Calculated properties

Formula, Space group, System, Method, Remark, Result, experimental value
hexagonal Mg2Ni, P6222, -, DFT (PBEsol), -, mean density of states in a window of roughly ±0.4 eV centred on EF 0.493 states/eV per atom, -
PtTiSSe3, P3m1, -, LDA+SOC, -, mean density of states in a window of roughly ±0.2 eV centred on EF 0.365 states/eV per atom, -
CuAgCl2, P3m1, "(0001) biaxial strain, ε = +1.2%", GFN1-xTB (tight binding), -, CBM effective mass 0.69 m_e, -
Cr3Si, Fm-3m, -, DFT (PBEsol), -, average Fermi velocity 2.937 10⁵ m/s; VRH shear modulus G 93.31 GPa; Young's modulus E in the Hill approximation 246.7 GPa; elastic tensor component C11 300.3 GPa; elastic tensor component C12 196.1 GPa; elastic tensor component C44 137.7 GPa, "Cr3Si (Pm-3n): shear modulus 137 GPa, Young's modulus 351 GPa"
PbF2, Fm-3m, -, MACE-MPA-0 (machine-learned potential), -, volume 18 Å³ per atom, volume 18.02 Å³/atom (diffraction)
rocksalt ScS, -, -, PET-OMAD-S (machine-learned potential), without LO-TO splitting, highest phonon wavenumber at q = 0 (without LO–TO splitting) 332 cm-1, -
AlCo8Ta3, R3m, -, DFT (PBE), -, density 11.56 g/cm^3; mean nearest-neighbour (NN) spacing 2.477 Å; lattice constant a 4.728 Å; c-axis lattice parameter 23.18 Å; mean Ta-site bond distance (CN = 16) 2.807 Å, -
AlBNAs, Pmm2, -, revTPSS, -, mean density of states in a window of roughly ±0.2 eV centred on EF 0.199 states/eV per atom; average Fermi velocity 8.430 10⁵ m/s, -
willemite-II Si3N4, -, -, PBE0, -, calculated E_gap 6.3 eV, Si3N4 (amorphous): band gap 5.0 eV (approximate value)
CoNiSi2, Pmn21, -, DFT (PBEsol), -, mean density of states in a window of roughly ±0.2 eV centred on EF 0.337 states/eV per atom, -
ordered Ga0.5In0.5Sb, P3m1, -, PBE+D3(BJ), -, volume 32 Å³ per atom, -
Ni3FeMn2, Pmmm, [100] axis strained uniaxially by -2%, DFT (PBEsol), -, volume 10 Å³ per atom, -
Zr11VO24, Pmm2, +3% biaxial strain in the (001) plane, DFT (PBE), -, maximum first-shell bond length around oxygen 2.742 Å; perpendicular strain ε⊥ along the (001) normal -1.800 %, -
Zn4GeSiO8, I-4, [110] axis strained uniaxially by +1%, MACE-MPA-0+D3(BJ) (machine-learned potential), -, volume 12 Å³ per atom, -
wüstite (FeO), -, +1.12% [110]/[001] shear strain, DFT (PBE), -, mean density of states in a window of roughly ±0.2 eV centred on EF 0.661 states/eV per atom; average Fermi velocity 3.091 10⁵ m/s; spin polarisation near the Fermi level -99.52 %; largest local spin magnetic moment μ_spin 3.462 Bohr magnetons; strain energy per atom 0.132 meV atom⁻¹; shear stress 0.357 GPa, "FeO (Fm-3m): ordered moment 4.03 μB (for Fe, for the composition Fe₀.₉₉O, at 8 K, by neutron diffraction, on a powder)"
ordered Ta0.2Nb0.8N, Amm2, "(001) biaxial strain, ε = +1.6%", DFT-LDA, -, mean density of states in a window of roughly ±0.2 eV centred on EF 0.093 states/eV per atom, -
ZnNa2SiO4, Pc, "ε_biax = +2.4% in the (001) plane, all other strains zero", revPBE, -, calculated E_gap 3.4 eV, -
Pb3TeO6, Cmcm, -, rVV10, -, volume 21 Å³ per atom, -
NiVSi, F-43m, -, DFT-LDA, -, E_f -0.4 eV atom⁻¹, -
CdZnHf2O6, R3, -, DFT (PBEsol), -, elastic tensor component C33 191.7 GPa; elastic tensor component C44 28.54 GPa; ν_VRH 0.370; polycrystalline longitudinal sound velocity 5.039 km/s; isotropic aggregate VS 2.291 km/s; θD^el 334.6 K, -
Cd2PbS3, P1, -, MACE-MPA-0 (machine-learned potential), "doubtful: the cells may differ in a second way, such as a distortion that only some of them made, so their differences needn't come from the stated change", volume 26 Å³ per atom, -
ordered Ge0.5Si0.5O2, I-4, lattice parameters set to SnSiO4 values, PET-MAD-S 1.6 (machine-learned potential), -, lowest ω_opt(Γ) (< 0 if imaginary) 107.5 cm-1, -
HfPbLa2O6, R-3, 4 GPa, vdW-DF-cx, -, CBM effective mass 1.84 m_e, -
rocksalt CdTe, Fm-3m, -, DFT (PBEsol), -, volume 27 Å³ per atom, CdTe (F-43m): volume 34.01 Å³/atom (diffraction)